First-principles data

Formula & Space group & System & Method & Atomic volume [A^3/atom] & observed \\
\hline
TiPt4Al & Cmmm & (001) in-plane biaxial strain of +2% & PET-MAD-S 1.6 (machine-learned potential) & 15.4 & - \\
PtRh5 & P-62m & - & DFT (PBEsol) & 13.8 & - \\
Ga2SiS & I-42d & - & DFT (PBEsol) & 21.3 & - \\
MgCdZnSe3 & P3m1 & - & DFT (PBEsol) & 25.5 & - \\
zinc-blende GaP & F-43m & - & PET-OMat-S (machine-learned potential) & 20.9 & volume 20.24 Å³/atom (diffraction) \\
Sc4Se3SCl4 & Fmm2 & (001) in-plane biaxial strain of -2% & rVV10 & 23.9 & - \\
TlHIBr & Ima2 & - & DFT (PBEsol) & 29.4 & - \\
ScAl4Sb5 & I-4 & - & DFT (PBEsol) & 30.3 & - \\
Pd3PtAg2S6 & P-3m1 & under 16 GPa & hybrid DFT (HSE06) & 15.9 & - \\
SiTe2 & P21/c & - & DFT-LDA & 31.5 & - \\
Pb4CdSTe4 & R-3m & uniaxial [1-100] strain of +3% & r²SCAN0+SOC & 31.6 & - \\
InAl2NAs2 & P3m1 & -1.5% biaxial strain in the (0001) plane & PBEsol+D3(BJ) & 19.2 & - \\
Ti5S2Se6Te2 & P3m1 & - & rVV10 & 23.1 & - \\
Mg2Pb3S5 & R-3m & uniaxial [1-100] strain of +2% & PBEsol0 & 22.4 & - \\
Ga2AlBP4 & I-42m & - & GFN1-xTB (tight binding) & 19.3 & - \\
Mg2HgN2 & C2/m & - & hybrid DFT (HSE06) & 14.9 & - \\
BaAg2Te2 & I4/mmm & - & r²SCAN-L & 29.6 & - \\
In3GaP3As & Pm & (001) in-plane biaxial strain of -0.75% & TM & 24.4 & - \\
TiNbP2 & P-3m1 & - & DFT (PBEsol) & 15.3 & - \\
ordered CuGa0.5Al1.5 & P-4m2 & - & DFT (r2SCAN) & 15.7 & - \\
alpha-Ga2O3 & R-3c & -2.4% biaxial strain in the (10-10) plane & SevenNet-0 (machine-learned potential) & 9.8 & unstrained Ga2O3 (C2/m): volume 10.44 Å³/atom (273 K, diffraction) \\
Ti2TaAlC2 & P63mc & - & hybrid DFT (HSE06) & 12.7 & - \\
AlPdAu6 & I4/mmm & - & EAM (force field) & 16.7 & - \\
GaAl3P2Bi2 & R3m & (0001) in-plane biaxial strain of +0.75% & PBEsol+D3(BJ) & 25.1 & - \\